Computed values

Q: What does r²SCAN give for MnAu7 (I4/mmm, no. 139) (remark: the magnetic order is undecided)?
A: The largest atomic moment is 4.35 μB, the magnetisation is 0.38 T, the size of the spin polarisation at Fermi level is 1 % and the lead of parallel spins over the best other order is 3 meV per magnetic atom.

Task: estimate the r²SCAN result for Fe2CoB2 (P4/mbm, no. 127).
Answer: largest atomic moment 2.36 μB, magnetisation 1.68 T, size of the spin polarisation at Fermi level 45 % and lead of parallel spins over the best other order 118 meV per magnetic atom

Experimentally, MnPd3 (long-period Cu3Au-type superlattice, I4/mmm) has an ordered moment of 4.1 μB (powder, for Mn, neutron diffraction).
Task: estimate the r²SCAN result for Cu3Au-type MnPd3 (remark: the magnetic order is undecided).
Answer: largest atomic moment 4.18 μB, magnetisation 0.00 T, size of the spin polarisation at Fermi level 0.00 % and lead of parallel spins over the best other order -4 meV per magnetic atom

Task: estimate the r²SCAN result for BaGdSb (I4/mmm, no. 139).
Answer: largest atomic moment 7.57 μB, magnetisation 0.87 T, size of the spin polarisation at Fermi level 53 % and lead of parallel spins over the best other order 11 meV per magnetic atom

Q: What does r²SCAN+U+rVV10 give for V3MoO6 (R3, no. 146)?
A: The largest atomic moment is 1.59 μB, the magnetisation is 0.00 T and the lead of parallel spins over the best other order is -67 meV per magnetic atom.

Q: What does r²SCAN give for CuRuO4 (Pnc2, no. 30)?
A: The largest atomic moment is 1.03 μB, the magnetisation is 0.00 T and the size of the spin polarisation at Fermi level is 0.00 %.

Task: estimate the r²SCAN result for Co3Si (P6_3/mmc, no. 194).
Answer: largest atomic moment 1.43 μB, magnetisation 1.09 T, size of the spin polarisation at Fermi level 28 % and lead of parallel spins over the best other order 15 meV per magnetic atom

Task: estimate the r²SCAN result for Sm4Cd3 (R-3) (remark: 4f moments left out).
Answer: largest atomic moment 0.44 μB, magnetisation 0.11 T and size of the spin polarisation at Fermi level 31 %

Q: What does r²SCAN+U give for Sr3Fe3TaSi2O14 (P321) (remark: the magnetic order is undecided)?
A: The largest atomic moment is 3.82 μB, the magnetisation is 0.19 T and the lead of parallel spins over the best other order is -22 meV per magnetic atom.

Task: estimate the HSE06 result for Sr4V4O11 (C2/c, no. 15).
Answer: largest atomic moment 1.48 μB, magnetisation 0.00 T and lead of parallel spins over the best other order -5 meV per magnetic atom

Task: estimate the r²SCAN result for NiCrO4 (Cmcm, no. 63).
Answer: largest atomic moment 1.57 μB, magnetisation 0.00 T and lead of parallel spins over the best other order -15 meV per magnetic atom

Task: estimate the r²SCAN result for ZnMnCr4S8 (F-43m, no. 216).
Answer: largest atomic moment 4.07 μB, magnetisation 0.32 T and lead of parallel spins over the best other order -2.8 meV per magnetic atom

As measured, Cu4O3 (I41/amd) has an ordered moment of 0.46 μB (single crystal, for Cu, single-crystal neutron diffraction).
Q: What does r²SCAN give for Cu4O3 (I4_1/amd, no. 141)?
A: The largest atomic moment is 0.57 μB, the magnetisation is 0.00 T and the lead of parallel spins over the best other order is -30 meV per magnetic atom.

Q: What does r²SCAN+U give for MnAsO3 (Pnma, no. 62)?
A: The largest atomic moment is 4.10 μB, the magnetisation is 0.00 T and the lead of parallel spins over the best other order is -6 meV per magnetic atom.

Task: estimate the r²SCAN result for CePd2Al2 (P4/nmm, no. 129) (remark: the magnetic order is undecided).
Answer: largest atomic moment 1.01 μB, magnetisation 0.15 T, size of the spin polarisation at Fermi level 6 % and lead of parallel spins over the best other order 0.0 meV per magnetic atom

Task: estimate the r²SCAN result for FePt2Be (I4/mmm, no. 139).
Answer: largest atomic moment 3.40 μB, magnetisation 0.89 T, size of the spin polarisation at Fermi level 18 % and lead of parallel spins over the best other order 92 meV per magnetic atom